Sr$_2$AgSn (#225) was studied in r2SCAN meta-GGA, where its absorption of a small sphere in water (400 to 700 nm) equals 19 μm²/μm³ and its absorption of a small sphere in water (700 to 1350 nm) equals 7.8 μm²/μm³. Within r2SCAN meta-GGA, Pd$_6$Zn$_2$B (#225) (remark: metallic, and in good metals electrons carry most of the heat) is found to have a bulk over shear modulus of 3.33, a longitudinal sound speed of 4.80 km/s, a transverse sound speed of 2.22 km/s, a mean sound speed of 2.50 km/s, a Debye temperature of 309 K and a minimum lattice thermal conductivity of 0.88 W/(m K). Within r2SCAN+U, SrNp(PO$_4$)$_2$ (#64) is found to have a mean Bader charge (Sr) of 1.70 e, a mean Bader charge (Np) of 2.76 e, a mean Bader charge (P) of 3.88 e and a mean Bader charge (O) of -1.53 e. Within r2SCAN meta-GGA, Y$_3$Mg$_2$RuIr$_2$Zn (#38) is found to have a width of hyperbolic range of 0.00 eV and a mean interband ε2 from 800 to 2500 nm of 41. Within r2SCAN+U, CuCrO2 (R-3m) is found to have a shear modulus of 61.3 GPa, a Young's modulus of 164 GPa, a Poisson ratio of 0.34, a density of 5.62 g/cm³, a hydrostatic bulk modulus of 161 GPa and a universal anisotropy index of 2.0. In the lab, it shows a bulk modulus of 156.7 GPa (powder, high-pressure X-ray diffraction). Fe5Al2SiB2 (Pm) was studied in r2SCAN meta-GGA, where its volume equals 10.1 Å³ per atom. Sr2NiRhO6 (I4/m) was studied in r2SCAN+U, where its elastic constant (C16) equals -2.0 GPa. MgPt$_7$Sn$_2$P$_2$ (#139) was studied in HSE06 hybrid DFT, where its computed band gap equals 0.00 eV. Ti$_6$V$_7$ (#166) was studied in r2SCAN meta-GGA, where its resistivity times mean free path along worst axis equals 23.9 ×10⁻¹⁶ Ω m². Within r2SCAN meta-GGA, W$_2$IrPt (#25) is found to have a mean Bader basin volume (W) of 13.3 Å³, a mean Bader basin volume (Ir) of 16.8 Å³ and a mean Bader basin volume (Pt) of 16.8 Å³. BaFe3(PO4)3 (Imma) was studied in r2SCAN+U shifted to the HSE06 gap, where its computed onset above band gap equals 1.40 eV, its onset of direct absorption at 10 per μm equals 2.78 eV, its direct absorption at 589 nm equals 0.00 per μm and its efficiency of an ideal solar cell 0.5 μm thick by direct absorption equals 3.9 %. Within r2SCAN meta-GGA, Y$_6$AgAu$_5$ (#65) is found to have a permittivity at 633 nm (ε1) of -3.6 and a permittivity at 633 nm (ε2) of 5.4. Sr$_8$Mn$_3$RuO$_{16}$ (#139) was studied in r2SCAN+U, where its computed band gap equals 0.00 eV. Within r2SCAN meta-GGA, Cu3TaSe3S (R3m) is found to have an elastic constant (C11) of 74.1 GPa, an elastic constant (C12) of 22.3 GPa, an elastic constant (C13) of 24.5 GPa, an elastic constant (C33) of 63.1 GPa, an elastic constant (C44) of 28.7 GPa and an elastic constant (C14) of 6.6 GPa. YIn$_3$S$_6$ (#11) was studied in r2SCAN meta-GGA, where its shear modulus equals 30.9 GPa, its Young's modulus equals 81.0 GPa, its Poisson ratio equals 0.31, its density equals 4.78 g/cm³, its hydrostatic bulk modulus equals 69.2 GPa and its universal anisotropy index equals 0.39. As measured, YIn3S6 (orthorhombic, Pbam) has a density of 4.38 g/cm³ (directly measured density). Within r2SCAN meta-GGA, La8Au2In (C2/m) is found to have a states at Fermi level with spin-orbit coupling of 0.83 per eV per atom. Within r2SCAN+rVV10 shifted to the HSE06 gap, CdC$_4$N$_2$H$_4$Cl$_2$ (#12) is found to have an onset of direct absorption at 1 per μm of 4.17 eV, a computed onset above band gap of 0.33 eV, an onset of direct absorption at 10 per μm of 4.30 eV, a direct absorption at 589 nm of 0.00 per μm and an efficiency of an ideal solar cell 0.5 μm thick by direct absorption of 0.0 %. Within r2SCAN meta-GGA, BaCoIrAs$_2$ (#119) is found to have a states at the Fermi level per eV per atom of its element (Ba 5d) of 0.52, a states at the Fermi level per eV per atom of its element (Co 3d) of 0.72, a states at the Fermi level per eV per atom of its element (Ir 5d) of 0.53, a states at the Fermi level per eV per atom of its element (As 4s) of 0.022 and a states at the Fermi level per eV per atom of its element (As 4p) of 0.32. Na3LiHf2Se6 (C2/m) was studied in r2SCAN with spin–orbit coupling, where its r2SCAN gap with the coupling equals 1.67 eV. Within r2SCAN meta-GGA, CuMg$_2$V$_2$O$_8$ (#14) is found to have an elastic constant (C44) of 66.0 GPa, an elastic constant (C55) of 68.8 GPa, an elastic constant (C66) of 64.1 GPa, an elastic constant (C15) of 1.6 GPa, an elastic constant (C25) of -0.9 GPa and an elastic constant (C35) of -3.5 GPa. Rb$_2$Nb$_3$O$_5$Cl$_7$ (#15) was studied in r2SCAN meta-GGA, where its volume equals 23.1 Å³ per atom. Within r2SCAN+rVV10, ordered TlI$_{0.2}$Br$_{0.8}$ (#139) is found to have a nearest neighbours (Tl–Br) of 3.27 Å and a nearest neighbours (Tl–I) of 3.34 Å. AuInSnS$_3$ (#63) was studied in r2SCAN meta-GGA, where its computed least direct gap slope with log volume equals 3.59 eV and its hydrostatic bulk modulus equals 44.8 GPa. Within r2SCAN meta-GGA, Co$_7$Rh (#187) is found to have a mean interband ε2 from 800 to 2500 nm of 36.